Calculated properties

Co2Si [Fm-3m], +1% biaxial strain in the (001) plane by DFT (r2SCAN) → atomic volume 12 A^3/atom [measured: unstrained Co2Si (Pnma): volume = 10.89 Å³/atom (diffraction)]
Li₂H₄O₂BrI [Pmm2] by DFT (r2SCAN) → atomic volume 14 A^3/atom
Pb₃S₂Se [I4/mmm], under 2 GPa by MACE-MPA-0 (machine-learned potential) → atomic volume 27 A^3/atom
Cd₅S₂SeTe₂ [R3m] by r2SCAN+D3(BJ)-ATM → atomic volume 29 A^3/atom
V₂NbZrGe₂ [P4mm] by DFT (r2SCAN) → atomic volume 16 A^3/atom
Cu₂VNb₂ [Fmmm] by DFT (PBEsol) (remark: doubtful: it relaxed to a cell whose proportions differ from the given one's by over 8%) → atomic volume 14 A^3/atom
Al₂CoTi [P4/mmm] by DFT (PBEsol) → atomic volume 13 A^3/atom
MgCa₂S₃ [P-3m1] by DFT (PBEsol) → atomic volume 21 A^3/atom